Simulation summary

Task: estimate the HSE06 hybrid DFT result for Pb_In in B2GaInNb4 in #187 (substitution level 1/4) (remark: doubtful: it includes the strain energy of another functional's geometry).
Answer: ΔE_sub 0.4 eV

Q: What does PET-OMat-S (machine-learned potential) give for Sn_Sb (site 1 of 2) in AsIn2Sb in #1 (substitution level 1/8)?
A: The ΔE_sub is 0.7 eV.

Task: estimate the HLE16 result for Bi_Sb in Ba2O6SbSc in #225 (substitution level 1/4).
Answer: calculated largest energy gap near the Fermi level 1.503 eV and calculated HOMO-LUMO gap 1.503 eV
Experiment gives undoped Ba2O6SbSc (Fm-3m) a band gap of 4.2 eV (powder, diffuse reflectance).

Q: What does HISS give for a (001) surface slab of Cu4MgP2 (thickness t ≈ 9 Å (ordered-cell indices), Ca substitution at the outermost Mg sites)?
A: The calculated band gap Eg is 0.0 eV.

Q: What does GGA-PBEsol give for a (010) film of PdNiSn (about 9 Å thick (on the ordered crystal's own axes), with Cu for the outermost Pd)?
A: The average nearest-neighbor distance is 2.541 Å, the out-of-plane distance between the outermost atoms is 7.696 Å and the shortest interatomic distance between a substituted site and the remainder of the film is 2.491 Å.

Q: What does HSEsol give for MnSn2SbO8 in Cmmm?
A: The maximum atom-resolved spin moment is 3.765 μ_B.

Task: estimate the r²SCAN+D3(BJ) result for Se_S (site 1 of 4) in Hf2NbS8Zr in #164 (substitution level 1/24).
Answer: ΔE_sub 0.6 eV

Q: What does HSE06 hybrid DFT give for a neutral Rh-on-Co antisite in RhCoAl2 in Fm-3m (32-atom cell) (remark: doubtful)?
A: The density of states N(E) averaged over approximately EF ± 0.4 eV is 0.216 states/eV per atom.

Task: estimate the PBEsol+DMFT result for Ni_Au in AuMnZn6 in #123 (substitution level 1/4).
Answer: largest paramagnetic-state d-shell local moment at long times 2.844 μ_B and highest instantaneous on-site magnetic moment of the d electrons 3.084 μ_B

Q: What does r2SCAN meta-GGA give for Hf substituting for V in V2PtSi2 in P4/mbm (1 in 12)?
A: The density of states N(E) averaged over approximately EF ± 0.4 eV is 0.665 states/eV per atom.

Q: What does r2SCAN meta-GGA give for Cd5SSe3Te in #8?
A: The average distance from Se to its 6 nearest neighbors is 2.867 Å and the average distance from Te to its 6 nearest neighbors is 2.960 Å.

Task: estimate the HSE06 hybrid DFT result for neutral V_Zn (next to 2 Pd and 8 Zn) in PdZn11Zr in #2 (26-atom supercell).
Answer: density of states N(E) averaged over approximately EF ± 0.4 eV 0.290 states/eV per atom

Q: What does optB88-vdW give for a CaBe2Ge2-type Pd2Sb2Sr(100) slab (thickness t = 11.6 Å) (remark: doubtful: it includes the strain energy of another functional's geometry)?
A: The E_surf is 0.7 J m⁻².

Q: What does vdW-DF-cx give for a Ge3Y2Zn6(10-10) slab in #189 (thickness t = 12.9 Å)?
A: The density of states N(E) averaged over approximately EF ± 0.2 eV is 0.379 states/eV per atom.

Q: What does WC give for Cu substituting for Pt in La2PtAuZn4 in Amm2 (1 in 4)?
A: The density of states N(E) averaged over approximately EF ± 0.4 eV is 0.574 states/eV per atom.

Q: What does r2SCAN meta-GGA give for neutral V_Ga (site 3 of 5) in Ga5N2P2Sb in #8 (30-atom supercell)?
A: The density of states N(E) averaged over approximately EF ± 0.4 eV is 0.167 states/eV per atom.

Q: What does MACE-MPA-0 (machine-learned potential) give for Pt_Ni in Al5IrNiRu3 in #99 (substitution level 1/4)?
A: The ΔE_sub is -0.8 eV.

Q: What does r2SCAN meta-GGA give for AlMnSi in #107?
A: The incompressibility is 189 GPa.

Q: What does HISS give for the (101) surface of MoSi2-type Au2Al in I4/mmm (9.3 Å film)?
A: The calculated band gap Eg is 0.0 eV.
In experiments on bulk Au2Al (phase not stated), the band gap is 0 eV (metallic, no gap).

Task: estimate the r²SCAN+SOC result for Te substituting for Sb (site 4 of 6) in In5AlSb6 in P3m1 (1 in 18) (remark: doubtful: it includes the strain energy of another functional's geometry).
Answer: ΔE_sub 0.3 eV

Q: What does r2SCAN meta-GGA give for an AsFe3(0001) slab in #194 (thickness t = 8.4 Å)?
A: The net magnetization is 2.1 μB/atom.

Q: What does r2SCAN meta-GGA give for Ti_Zr in CaP2Zr in #166 (substitution level 1/7)?
A: The cell parameter a is 3.839 Å, the cell parameter along the c axis is 19.78 Å, the average distance from the dopant site to its 6 nearest neighbors is 2.587 Å and the volume change per atom is -1.248 %.

Q: What does HLE17 give for neutral V_H (site 2 of 2) in orthorhombic BaH4O8P2 (60-atom supercell)?
A: The M_tot per cell is 1 μ_B and the maximum atom-resolved spin moment is 0.549 μ_B.

Task: estimate the PET-OMat-S (machine-learned potential) result for neutral V_N in C6Cs2FeMgN6 in #225 (relative to the pure elements, supercell of 32 atoms).
Answer: E_f 4.3 eV